BLYP+D3(BJ) gives 2H-tin(IV) sulfide ((0001)-plane biaxial strain: -0.8%) (remark: doubtful: it relaxed to a cell whose proportions differ from the given one's by over 8%) a calculated direct band gap of 0.994 eV. In the lab, unstrained SnS2 (P-3m1) shows a smallest direct gap of 2.88 eV (optical measurement).
GW (G0W0 from PBE) predicts that rock-salt PbS (Fm-3m) has a calculated direct band gap of 0.492 eV. As measured, PbS (Fm-3m) has a smallest direct gap of 0.41 eV (rocksalt, 300 K, direct).
GW (G0W0 from PBE) gives NaInS2 (No. 166) a calculated direct band gap of 2.983 eV.
WC gives an atomically thin sheet of CdSn5O6 a calculated direct band gap of 1.619 eV.
HSE06@PBE predicts that zinc(II) selenide (No. 186) (fixed ZnS cell) has a calculated direct band gap of 3.203 eV. When unstrained ZnSe (zincblende, F-43m) is measured, the band gap is 2.7 eV (298 K).
LAK predicts that marcasite-type ruthenium diarsenide has a calculated direct band gap of 1.069 eV.
r²SCANh predicts that rutile-type nickel difluoride has a calculated direct band gap of 5.021 eV and a largest on-site spin moment of 1.776 Bohr magnetons. Experimentally, it has a band gap of 9.0 eV and an ordered moment of 2 μB (tetragonal, for Ni, 23 K).
DFT (PBE) gives NaLiTa2O6 (Cmmm) a calculated direct band gap of 2.707 eV.